GaCuO2 in P3m1 | SevenNet-l3i5 (machine-learned potential) | bulk modulus 114 GPa [lab value: GaCuO2 (delafossite, R-3m): bulk modulus = 202 GPa (powder)]
ordered Hf0.5Zr0.5Se2 in C2/m, +1.5% (100) biaxial strain, out-of-plane dimension fixed | PBE+D3(BJ) | energy relative to the unstrained cell 4.616 meV/atom | mean in-plane stress, positive in tension 1.967 GPa
Au2InSb3 in P3m1, at 1.5 GPa | PET-MAD-S 1.6 (machine-learned potential) | volume 30.0 Å³ per atom
Ga5VTi in Pmc2_1, +2% (010) biaxial strain, out-of-plane dimension fixed | TPSS | density of states within about 0.4 eV of the Fermi level 0.510 states/eV per atom
tetragonal PbTiO3 in P4mm | PBE0 | theoretical band gap 3.93 eV
B3Al3As3Bi2Sb in Cm | PBE | mean electron mass 0.06 electron masses
CuSbOSe in R3m | WC (remark: without LO-TO splitting) | top optical phonon 287 cm⁻¹
ordered Si0.25Ge0.75O2 in Immm | LDA | theoretical band gap 2.43 eV
TiHfSn2O6 in Amm2 | PW91 | energy of formation -2.40 eV per atom
Ti3NbN4 in P4/mmm, +1.2% uniaxial strain along [110] | PBE | lattice constant a 3.056 Å | lattice constant c 8.574 Å | density 6.066 g/cm³ | mean distance to the nearest neighbour 2.112 Å | shortest distance from N to its first shell of neighbours 2.100 Å | longest distance from N to its first shell of neighbours 2.187 Å
ordered WS1.5Se0.5 in Pmm2, uniaxial strain ∥ [001]: +2% | PET-OMAD-S+D3(BJ) (machine-learned potential) (remark: without LO-TO splitting) | top optical phonon 426 cm⁻¹
L12 Al3Sc | r2SCAN+SOC | volume 17.1 Å³ per atom
cubic perovskite HgCsCl3, uniaxial strain ∥ [110]: -0.75% | PBEsol+D3 | energy relative to the unstrained cell 0.196 meV/atom | uniaxial stress, positive in tension -0.290 GPa
SnSi3Ge4 in Cc | HSE06 | theoretical band gap 0.65 eV
Ni2LuB2C in I4/mmm, biaxially strained by +2.4% in the (110) plane | PBEsol | density of states within about 0.2 eV of the Fermi level 0.488 states/eV per atom | energy relative to the unstrained cell 15.35 meV/atom | mean in-plane stress, positive in tension 9.905 GPa
cubic CsSnBr3 in Pm-3m, +1% biaxial strain in the (110) plane, other dimensions held | r²SCAN | mean distance to the nearest neighbour 3.177 Å | shortest distance from Cs to its first shell of neighbours 4.131 Å | longest distance from Cs to its first shell of neighbours 4.172 Å